DFT (PBE) run on alpha-gallium mononitride, C_N, 1 in 18 finished: a-axis lattice constant = 3.221 Å, cell parameter along the c axis = 5.270 Å, mean dopant–neighbour distance over the 4 closest atoms = 1.976 Å, volume change per atom = 0.521 %
DFT (PBE) run on ordered Hf0.5Ti0.5Si2 [F222] finished: a-axis lattice constant = 4.948 Å, lattice parameter b = 8.484 Å, cell parameter along the c axis = 8.765 Å, density ρ = 6.113 g/cm³, ⟨dNN⟩ = 2.598 Å, minimum interatomic distance = 2.580 Å
r2SCAN meta-GGA run on Sn3Ge4Si3 [Cm] finished: a-axis lattice constant = 13.72 Å, lattice parameter b = 4.162 Å, cell parameter along the c axis = 10.15 Å
DFT (PBE) run on chalcopyrite silver gallium disulfide finished: a-axis lattice constant = 5.785 Å, cell parameter along the c axis = 10.68 Å; vs expt.: a = 5.757, c = 10.304 Å (X-ray diffraction)